DFT results

Q: What does DFT-r2SCAN give for Al2In2PAsSb2 (space group Fmm2, No. 42) (uniaxially strained by +2% along [100])?
A: The min. optical phonon freq. at Γ (imag. as negative) is 64.47 cm⁻¹.

Q: What does DFT-HSE06 give for V (space group Im-3m) (-0.75% uniaxial strain along [111])?
A: The calculated E_gap is 0.00 eV.
In the lab, unstrained V (Im-3m) shows a band gap of 0 eV (a metal, no gap).

Task: estimate the AM05+SOC result for ordered Si0.5Sn0.5 (space group Pmma, No. 51) ((001) plane strained biaxially by +1.2%).
Answer: calculated E_gap 0.00 eV

Q: What does SCAN0 give for AgCuMgSiSe4 (space group I-4, No. 82)?
A: The calculated lowest direct bandgap is 2.815 eV.

Task: estimate the DFT-r2SCAN result for Cu3S2Se (space group R3m, No. 160).
Answer: calculated density 5.088 g/cm3, mean nearest-neighbour distance 2.247 Å, a-axis lattice constant 3.657 Å, unit cell dimension c 28.21 Å and mean bond length between the Cu site and its 4 nearest neighbours 2.281 Å

Task: estimate the DFT-HSE06 result for MgSc2InN (space group P4/mmm) (remark: without LO-TO splitting).
Answer: ω_max(Γ) 480 cm⁻¹

Task: estimate the DFT (LDA) result for Al3SbAs2 (space group I-4m2, No. 119) (remark: doubtful).
Answer: CBM effective mass 0.33 m0

Task: estimate the DFT-HSE06 result for chalcostibite copper antimony disulfide.
Answer: calculated E_gap 1.67 eV
Measurements on CuSbS2 (Pnma) find a band gap of 1.5 eV.

Q: What does DFT-PBEsol give for ZrNb3C2N2 (space group Pmmm, No. 47)?
A: The formation energy is -1.07 eV per atom.

Task: estimate the DFT-PBEsol result for MoAs (molybdenum monoarsenide) (space group P-6m2, No. 187).
Answer: DOS within ~0.4 eV of EF 0.473 states/eV per atom, arithmetic mean of the Voigt and Reuss shear moduli 116.0 GPa, Young's modulus (Voigt–Reuss–Hill average) 292.2 GPa, second-order elastic constant C11 293.6 GPa, second-order elastic constant C12 115.0 GPa and second-order elastic constant C13 158.4 GPa

Task: estimate the MACE-MPA-0 (machine-learned potential) result for Be2Zn4S5Se (space group P3m1).
Answer: second-order elastic constant C44 29.73 GPa, Poisson's ratio (Hill) 0.293, polycrystalline longitudinal elastic wave velocity vl 5.625 km s⁻¹, polycrystalline shear wave velocity 3.044 km s⁻¹ and Debye temperature from elastic constants 379.9 K

Task: estimate the r2SCAN+D3(BJ)-ATM result for rhombohedral perovskite potassium niobate.
Answer: atomic volume 12.9 Å³/atom
Experimentally, KNbO3 (P4mm) has a volume of 12.98 Å³/atom (diffraction).

Q: What does DFT-PBEsol give for Sr2NiAl2Ga (space group P-6m2, No. 187)?
A: The bulk elastic modulus is 44 GPa.

Task: estimate the DFT-r2SCAN result for SrSn2Te3 (space group P-3m1, No. 164).
Answer: directional harmonic mean hole mass ⟨1/mh*⟩⁻¹ 0.173 m0

Q: What does DFT-HSE06 give for Rh2Ga2Ge (space group P-3m1, No. 164) (fixed Co2Ga2Ge cell) (remark: without LO-TO splitting)?
A: The ω_max(Γ) is 333 cm⁻¹.

Q: What does DFT-r2SCAN give for RbNaCdSe2 (space group I-4m2, No. 119) (fixed RbNaCdS2 cell)?
A: The calculated lowest direct bandgap is 1.704 eV.

Q: What does DFT-r2SCAN give for RbNa2H3 (space group Immm, No. 71)?
A: The atomic volume is 18.3 Å³/atom.

Task: estimate the HSE12 result for CsNbO3 (cesium niobate) (space group R3m, No. 160) (remark: doubtful: the cell is unstable against strain in DFT).
Answer: second-order elastic constant C11 138.5 GPa, second-order elastic constant C12 38.59 GPa, second-order elastic constant C13 4.64 GPa, second-order elastic constant C33 147.1 GPa and second-order elastic constant C44 2.60 GPa

Q: What does LAK give for CsRbKIrBr6 (space group F-43m)?
A: The directional harmonic mean hole mass ⟨1/mh*⟩⁻¹ is 2.638 m0.

Q: What does DFT-HSE06 give for ordered Ti0.2Zr0.8 (space group I4/m, No. 87)?
A: The bulk elastic modulus is 94 GPa.

Task: estimate the DFT-r2SCAN result for Mg3SSe2 (space group Immm, No. 71) (remark: without LO-TO splitting).
Answer: ω_max(Γ) 261 cm⁻¹

Q: What does DFT (LDA) give for RuMnTe4 (space group P2/m, No. 10)?
A: The magnetic moment is 0.48 μ_B/atom.

Q: What does DFT-PBEsol give for tetragonal tungsten trioxide (space group P4/ncc, No. 130) (uniaxially strained by -3% along [110])?
A: The atomic volume is 13.1 Å³/atom.
When unstrained WO3 (P4/ncc) is measured, the volume is 13.74 Å³/atom (diffraction).

Task: estimate the DFT-HSE06 result for KNaBaSn (space group F-43m, No. 216) (remark: doubtful: it includes the strain energy of another functional's geometry).
Answer: formation energy -0.33 eV per atom